{"formula": "chalcopyrite AgAlS2", "sg": "I-42d", "xc": "TASK", "computed smallest vertical gap minus fundamental gap at the TASK level [eV]": 0.00}
{"formula": "Li₃VS₄", "sg": "P-43m, cubic", "xc": "DFT-HSE06", "computed band gap [eV]": 3.00}
{"formula": "HfNb₂C₃", "sg": "I4/mmm, tetragonal", "case": "(001) face", "xc": "DFT-r2SCAN", "workfunction [eV]": 3.63}
{"formula": "Gd2S3-type Y2O3", "sg": "Pnma", "measured": "Y2O3 (C-type cubic bixbyite, Ia-3): bulk modulus = 147 GPa (powder, high-pressure XRD)", "xc": "DFT-r2SCAN", "compression modulus [GPa]": 156}
{"formula": "Ca₃Al₂Si₃O₁₂", "sg": "Ia-3d, cubic", "xc": "the Bethe-Salpeter equation (on r2SCAN's bands)", "lowest singlet exciton binding energy from the Bethe–Salpeter equation [eV]": 0.831, "exciton singlet–triplet splitting [meV]": 58.6, "oscillator strength of the first bright exciton along its strongest polarization direction [per nm³]": 0.67, "total oscillator strength per unit volume of the lowest-energy bright exciton [per nm³]": 0.67, "splitting between the lowest singlet and the first non-dark singlet [meV]": 66, "energy offset ΔE of the lowest optically bright exciton from the lowest singlet state [meV]": 457}
{"formula": "Ti₂ZnB₂", "sg": "P-6m2, hexagonal", "xc": "DFT-r2SCAN", "shear modulus μ [GPa]": 46, "modulus of elasticity [GPa]": 126}
{"formula": "Sb₂TeS₂", "sg": "C2/m, monoclinic", "xc": "AMSET without the carriers' screening of phonons (r2SCAN's bands fitted to HSE06's, with spin-orbit coupling)", "AMSET-calculated electron mobility μe at 600 K [cm2/V·s]": 23, "AMSET-calculated power factor (PF) at 600 K, maximised over electron concentration [μW/(cm K²)]": 5.1, "AMSET thermopower at n = 10¹⁹ cm⁻³ and T = 600 K [μV/K]": -287, "zT_max (n-type, 600 K, assumed κ_lat)": 0.23, "electron drift mobility along the second-best axis at T = 600 K from AMSET [cm2/V·s]": 21, "intrinsic electron–polar-phonon scattering rate at 600 K [per ps]": 202.8}
{"formula": "wurtz-stannite AgCd₂GaS₄", "xc": "r2SCAN+rVV10", "phononic thermal conductivity κph parallel to the crystallographic a axis at 300 K from the BTE at the r2SCAN level [W/m·K]": 1.80, "κL along b at 300 K (r2SCAN, phonon BTE) [W/m·K]": 1.62, "κph ∥ c (300 K, BTE, r2SCAN) [W/m·K]": 1.89, "mean free path above which phonons carry half of the heat at 300 K (Boltzmann transport, r²SCAN) [nm]": 64.9, "r2SCAN-BTE orientationally averaged lattice thermal conductivity at 300 K in the isotopically pure limit [W/m·K]": 1.78, "four-phonon contribution to the total scattering rate of heat-carrying phonons at 300 K (BTE, r2SCAN) [%]": 26.8}
{"formula": "Cu2CdIn2Se5", "sg": "C2221", "xc": "DFT-r2SCAN", "electronic dielectric permittivity εel (r2SCAN meta-GGA)": 11.99}
{"formula": "Rb₂Li₂SiO₄", "sg": "P-1, triclinic", "xc": "r2SCAN, quasi-harmonic to first order", "αV/3 at 300 K (r2SCAN) [10⁻⁶/K]": 21.5, "r2SCAN Grüneisen parameter γ at 300 K": 1.40, "r2SCAN thermal pressure coefficient at 300 K [MPa/K]": 3.00}
{"formula": "Nb₃Mo₂Ru", "sg": "Cmmm, orthorhombic", "xc": "linear response in r2SCAN", "electron-phonon coupling constant λ": 0.37}
{"formula": "hexagonal YGaO₃", "sg": "P6₃cm, hexagonal", "xc": "r2SCAN with independent particles and HSE06's gap, at long wavelengths", "static birefringence Δn (IPA)": 0.007, "long-wavelength refractive index (IPA)": 1.91}
{"formula": "Bi₂Se₂S", "sg": "Pnma, orthorhombic", "xc": "r2SCAN+rVV10", "shear modulus μ [GPa]": 15, "modulus of elasticity [GPa]": 40}
{"formula": "scheelite-type sodium pertechnetate", "xc": "DFT-r2SCAN", "electronic dielectric permittivity εel (r2SCAN meta-GGA)": 3.07}
{"formula": "Cd4ZnS5", "sg": "Cmc21", "xc": "DFT-r2SCAN", "net magnetization [Bohr magnetons per atom]": 0.00}
{"formula": "HfTiSb", "sg": "Pnma, orthorhombic", "xc": "DFT-r2SCAN", "shear modulus μ [GPa]": 59, "modulus of elasticity [GPa]": 153}
{"formula": "BiSc₃Te₂", "sg": "Immm, orthorhombic", "xc": "r2SCAN+D4", "compression modulus [GPa]": 67}
{"formula": "CdSnAsP", "sg": "I212121", "xc": "DFT-HSE06", "computed smallest valence-to-conduction band separation at the same k-point [eV]": 0.68, "computed SOC-corrected band gap [eV]": 0.63}
{"formula": "SbB3O6", "sg": "C2", "xc": "DFT-r2SCAN", "ρ [g/cm^3]": 3.76, "decomposition energy (negative if stable) [meV atom⁻¹]": -26, "energy of cohesion [eV/atom]": 6.10}
{"formula": "PrMg₅", "sg": "P6/mmm, hexagonal", "xc": "linear response in r2SCAN", "electron-phonon coupling constant λ": 0.48}
{"formula": "Zr₄NbN₄", "sg": "I4/m, tetragonal", "xc": "DFT-r2SCAN", "compression modulus [GPa]": 236}
{"formula": "Zr6N5", "sg": "C2/m", "xc": "DFT-r2SCAN", "compression modulus [GPa]": 226}
{"formula": "AgAsS", "sg": "Pnma, orthorhombic", "xc": "DFT-r2SCAN", "shear modulus μ [GPa]": 13, "modulus of elasticity [GPa]": 36}
{"formula": "Y₅ZrN₄", "sg": "C2/m, monoclinic", "xc": "anisotropic Eliashberg theory in r2SCAN", "anisotropic Migdal–Eliashberg critical temperature Tc (r²SCAN, SOC-corrected where applicable) [K]": 0.0}